DFT results

At the r²SCAN level, Sc<sub>2</sub>HfGa [#123] shows a volume per atom of 21.0 Å³/atom.
According to r²SCAN, vanadium monosulfide [#187] has a volume per atom of 13.1 Å³/atom. As measured, VS (P63/mmc) has a volume of 14.21 Å³/atom (diffraction).
At the GGA-PBEsol level, wurtzite CdSe [P63mc] shows a volume per atom of 28.1 Å³/atom. When it is measured, the volume is 28.05 Å³/atom (diffraction).
According to rev-vdW-DF2, Pt<sub>7</sub>Cu [#225] has a volume per atom of 15.1 Å³/atom. When it is measured, the volume is 14.77 Å³/atom (diffraction).
At the vdW-DF3-opt2 level, AgNiSb<sub>2</sub> [#164] shows a volume per atom of 20.6 Å³/atom.
According to vdW-DF, KAgGeCl<sub>6</sub> [#216] has a volume per atom of 25.8 Å³/atom.
According to r²SCAN, CaBi<sub>2</sub>SnO<sub>6</sub> [#146] (+0.5% strain applied along the [11-20] axis) has a volume per atom of 14.8 Å³/atom.
According to WC, Zn<sub>2</sub>Ge [#225] has a volume per atom of 17.4 Å³/atom.